compound & symmetry & system & lab value & functional & remark & result \\
\hline
MgHfO3 & R-3 & on the lattice of CdHfO3 & - & WC & - & calculated band gap 4.31 eV \\
GaSb & R-3m & - & GaSb (ZnS type, F-43m): formation enthalpy -41.7 kJ/mol (298 K) & vdW-DF-C09 & - & ΔEf -0.04 eV per atom \\
TaNO & I41md & -4.5% biaxial strain in the (001) plane, other dimensions held & unstrained TaNO (C2/m): smallest direct gap 2.59 eV (powder, optical) & optB88-vdW & - & calculated minimum direct energy gap 2.058 eV \\
Na2MgCl4 & Cmmm & - & - & PBEsol+D3(BJ) & doubtful: it includes the strain energy of another functional's geometry & ΔEf -1.96 eV per atom \\
InSbSeTe₂ & C2/m & - & - & HSE06+D3(BJ) & - & calculated band gap 0.15 eV \\
InGa₃AlN₅ & R3m & - & - & PET-OMAD-S (machine-learned potential) & - & K0 169 GPa \\
Hf₃Ru₂Cu & P4/mmm & - & - & HISS+SOC & - & D(E) averaged from about 0.2 eV below to about 0.2 eV above EF 0.337 states/eV per atom \\
Ca₂Au & Cmce & -1% uniaxial deformation along [100] & - & GGA-PBEsol & without LO-TO splitting & highest phonon wavenumber at q = 0 (without LO–TO splitting) 176 1/cm \\